Simulation summary

SCAN predicts that HfAuAgZn (F-43m) has a density of states N(E) averaged over approximately EF ± 0.2 eV of 0.326 states/eV per atom and a ⟨vF⟩ of 6.608 10⁵ m/s.

r2SCAN meta-GGA predicts that trigonal YAgSeS (P3m1) (2 + 2 superlattice) has a V/N of 24.8 Å³/atom.

HSE06+D3(BJ) gives trigonal ZrSn3S6Te2 (P3m1) a density of states N(E) averaged over approximately EF ± 0.4 eV of 0.134 states/eV per atom.

DFT-LDA predicts that RuCuIn (P4/nmm) has a density of states N(E) averaged over approximately EF ± 0.2 eV of 0.631 states/eV per atom.

GGA-PBEsol gives tetragonal SrTaNO2 (P4mm) a lowest q = 0 optical phonon frequency ν_opt (minus sign if imaginary) of 102.9 cm-1.

GGA-PBEsol predicts that orthorhombic TiSi2C3 (Pmm2) (remark: doubtful: two programs disagree under PBEsol) has an electron band mass of 0.52 m_e.

r2SCAN meta-GGA predicts that trigonal Ba2NiPdO6 (P3m1) (remark: doubtful) has an E_form of -1.80 eV/atom.

GGA-PBEsol gives orthorhombic W2CuAl (Pmmm) (on the lattice of Ti2CuAl) a density of states N(E) averaged over approximately EF ± 0.2 eV of 0.654 states/eV per atom, a ⟨vF⟩ of 4.404 10⁵ m/s, an orientationally averaged unscreened plasma frequency of 5.675 eV and a ⟨ρλ⟩ (orientational average) of 8.620 10⁻¹⁶ Ω m².

TM predicts that orthorhombic TaNb2Mn (Immm) has a V/N of 16.0 Å³/atom.

SevenNet-0 (machine-learned potential) gives orthorhombic VW (Cmmm) a maximum zone-centre vibrational frequency of the computational cell of 196.1 cm-1.

PET-OMat-S (machine-learned potential) gives cubic IrCoCuAl (F-43m) (remark: without LO-TO splitting) a highest phonon wavenumber at q = 0 (without LO–TO splitting) of 318 cm-1.

rSCAN gives HgSb2Te2Cl2 (C2/m) (remark: doubtful: it includes the strain energy of another functional's geometry) an E_form of -0.41 eV/atom.

HISS predicts that orthorhombic W2RuAl (Cmmm) has a density of states N(E) averaged over approximately EF ± 0.2 eV of 0.503 states/eV per atom.

r2SCAN meta-GGA predicts that tetragonal NaCl2 (I4/mmm) has an E_form of -1.39 eV/atom.

r2SCAN meta-GGA predicts that monoclinic calcium metavanadate (CaV2O6) (C2/m) has a calculated bandgap energy of 3.25 eV.

GGA-PBEsol gives orthorhombic MgLu2O4 (Cmce) an electron band mass of 0.35 m_e.

HSE06 hybrid DFT predicts that Fe5Sn (Cmmm) has a calculated bandgap energy of 0.00 eV.

r2SCAN meta-GGA gives monoclinic GaIn3As4 (P2/m) (at 1.5 GPa) a lowest q = 0 optical phonon frequency ν_opt (minus sign if imaginary) of 37.15 cm-1.

r2SCAN meta-GGA predicts that tetragonal CaAl3Zn (I4mm) has a density of states N(E) averaged over approximately EF ± 0.2 eV of 0.195 states/eV per atom, an orientationally averaged unscreened plasma frequency of 4.793 eV, an intraband plasma frequency ωp (E ∥ ab) of 5.593 eV, an unscreened plasma frequency along c of 2.518 eV, a ⟨ρλ⟩ (orientational average) of 20.56 10⁻¹⁶ Ω m² and a ρ0λ within the basal plane of 15.32 10⁻¹⁶ Ω m².

rVV10 predicts that HgBr2 (P3m1) (on the lattice of CdBr2) has a calculated bandgap energy of 1.22 eV. As measured, unstrained HgBr2 (Cmc21) has an optical gap of 3.6 eV (from a Tauc plot, at an unstated temperature, by diffuse reflectance).

rigid-ion Morse (force field) gives cubic Ca6GeO8 (Fm-3m) a lowest q = 0 optical phonon frequency ν_opt (minus sign if imaginary) of 140.4 cm-1.

HSE06 hybrid DFT predicts that Sc3Pd2Au (P4/mmm) (on the lattice of Sc3Pd2Ni) has a calculated bandgap energy of 0.00 eV.

DFT-LDA gives hexagonal Sc2InN (P6_3/mmc) (remark: doubtful: it includes the strain energy of another functional's geometry) an E_form of -1.47 eV/atom.

HSE06+BSE gives moganite (SiO2) (C2/c) a binding energy of the first direct exciton of 1.106 eV and a refractive index at 589 nm including excitonic effects of 1.603. In the lab, SiO2 (quartz, P3121) shows a refractive index of 1.553 (at 589.3 nm, 293 K). In the lab, SiO2 (α-quartz, P3121) shows an exciton binding energy of 0.6 eV (single crystal, approximate, absorption edge minus first exciton peak).

HSE06 hybrid DFT gives LaAlSn (P-6m2) an E_form of -0.71 eV/atom.

GGA-PBEsol gives rhombohedral strontium hexafluoroplumbate (SrPbF6) (R-3) a lowest q = 0 optical phonon frequency ν_opt (minus sign if imaginary) of 36.99 cm-1, an average high-frequency dielectric constant of 2.059, a long-wavelength index of refraction (isotropic average) of 1.435 and a Δn (ne − no) of 0.004.

r2SCAN meta-GGA gives tetragonal Al3PAs2 (I-4m2) (at 3 GPa) a lowest q = 0 optical phonon frequency ν_opt (minus sign if imaginary) of 96.83 cm-1, a mean phonon thermal conductivity κph at a temperature of 300 K of 61.44 W/mK, a κ_lat ⊥ c at 300 K of 66.83 W/mK and a Tr(κL)/3 at 300 K with zero isotopic mass variance of 61.44 W/mK.

PET-MAD-S 1.6 (machine-learned potential) gives cubic PdTl2F6 (Fm-3m) (-1.5% uniaxial strain along [110]) a V/N of 17.4 Å³/atom.

MACE-MPA-0 (machine-learned potential) predicts that cubic MnGa4 (Im-3m) (at 4 GPa) has a maximum zone-centre vibrational frequency of the computational cell of 281.0 cm-1.

r2SCAN+rVV10 predicts that Pd4Al3Ga (Im-3m) has an E_form of -0.81 eV/atom.

GGA-PBEsol predicts that As2GeO5 (Cmc21) has an electron band mass of 0.76 m_e.

r2SCAN+D3(BJ)-ATM+SOC predicts that tetragonal Rb2MgSiS4 (I-42m) has a calculated smallest direct gap of 4.339 eV.